DFT results

DFT (LDA) run on copper (remark: doubtful) finished: longitudinal wave velocity of the polycrystalline aggregate = 5.419 km s⁻¹, shear sound speed (polycrystalline) = 2.590 km s⁻¹, elastic Debye temperature θD = 391.3 K; vs measured: longitudinal speed of sound = 4.76 km/s (polycrystal, 295 K), transverse speed of sound = 2.27 km/s (298 K), Debye temperature = 343 K (low-temperature value)
DFT-PBE run on BiPb (#12), uniaxial strain ∥ [100]: +1%, transverse dimensions constant finished: avg. NN distance rNN = 3.200 Å, minimum distance from Pb to its nearest neighbors = 3.154 Å, maximum first-shell Pb–neighbour separation r_max = 3.436 Å